DFT results

r2SCAN+U gives perovskite YTiO3 a magnetic moment per atom of 0.20 μB per atom. As measured, YTiO3 (Pnma) has a saturation moment per atom of 0.168 μB (orthorhombic GdFeO3-type perovskite, single crystal, 5 K, SQUID magnetometry).